| Crystal | Space group | Case | Method | Remark | Result | experiment |
|---|---|---|---|---|---|---|
| ordered Sn$_{0.5}$Si$_{2.5}$C | Pmm2, No. 25 | +1.8% shear strain between [010] and [100] | DFT (PBEsol) | - | optical reflectance for 589 nm light 65.12 %; real refractive index (589 nm) 3.422; extinction coefficient k at 589 nm 4.437; real refractive index (193 nm) 0.797; extinction coefficient k at 193 nm 2.622 | - |
| Ag$_3$CuZn | Cm, No. 8 | - | r2SCAN meta-GGA | - | V/N 15.5 Å³/atom | - |
| PdRhFe | P4/nmm, No. 129 | - | r2SCAN meta-GGA | - | near-Fermi-level density of states (DOS, window half-width ≈ 0.2 eV) 0.942 states/eV per atom; spin polarization P close to the Fermi level -15.53 %; maximum local spin moment 3.183 μ_B | - |
| InAu$_2$Pu$_2$ | P4/mbm, No. 127 | - | PBEsol+SOC | not the ground state | net magnetization 2.01 μ_B/atom | - |
| Mn2HfMoO8 | Cmmm | - | r2SCAN meta-GGA | - | computed energy gap 0.00 eV | - |
| AuC6F5 | Cmcm | - | LC-ωPBE | - | photon energy at which the absorption coefficient reaches 10 μm⁻¹ 8.682 eV; optical reflectance for 589 nm light 5.471 %; real refractive index (589 nm) 1.611; extinction coefficient k at 589 nm 0.000; real refractive index (193 nm) 1.768; extinction coefficient k at 193 nm 0.000 | - |
| Mg2IrZnO6 | R3 | - | MACE-MPA-0 (machine-learned potential) | - | elastic constant C$_{44}$ 29.80 GPa; ν$_{VRH}$ 0.363; v$_L$ (polycrystal) 5.154 km/s; speed of sound (shear waves, polycrystal) 2.388 km/s; elastic-constant Debye temperature T$_D$ 360.6 K | - |
| hexagonal yttrium(III) oxide | P$\bar{3}$m1, No. 164 | -3.6% uniaxial strain along [1-100] | HSE06 hybrid DFT | - | V/N 13.4 Å³/atom | unstrained Y2O3 (Ia-3): volume 14.87 Å³/atom (diffraction) |
| MnZrGe | I4/mmm, No. 139 | - | DFT-LDA | doubtful | V/N 15.4 Å³/atom | - |
| In$_2$Ba$_3$O$_6$ | I4/mmm, No. 139 | - | r2SCAN meta-GGA | - | lattice parameter along the a axis 4.207 Å; c lattice constant 21.66 Å; mass density 6.391 g/cm3; average nearest-neighbor distance 2.255 Å; shortest O–neighbor distance in the first coordination shell 2.085 Å; distance from oxygen to the furthest atom in its first coordination sphere 2.141 Å | a = 4.187, c = 21.704 Å (diffraction) |
| tetragonal spinel V$_2$ZnO$_4$ | - | - | DFT (PBEsol) | - | lattice parameter along the a axis 5.849 Å; c lattice constant 8.392 Å; mass density 5.350 g/cm3; average nearest-neighbor distance 1.953 Å | a = 5.953, c = 8.374 Å (1.8 K, neutron powder diffraction); V2ZnO4 (spinel, Fd-3m): density 5.16 g/cm³ (X-ray density) |
| FeAg12In3 | P4/mmm | - | r2SCAN meta-GGA | - | V/N 17.9 Å³/atom | - |
| InAg$_3$ | I4/mmm, No. 139 | -0.8% uniaxial strain along [001] | DFT (PBEsol) | - | V/N 17.7 Å³/atom | unstrained InAg3 (Pm-3m): volume 17.79 Å³/atom (diffraction) |
| β-yttrium sulfide fluoride | - | - | HSE06 hybrid DFT | - | V/N 19.7 Å³/atom | volume 19.88 Å³/atom (diffraction) |
| AlPd$_5$ | P4/mmm, No. 123 | - | PET-OMat-S (machine-learned potential) | - | V/N 15.0 Å³/atom | - |
| Ge3ZnS4 | R-3m | - | PET-MAD-S 1.6 (machine-learned potential) | - | V/N 18.9 Å³/atom | - |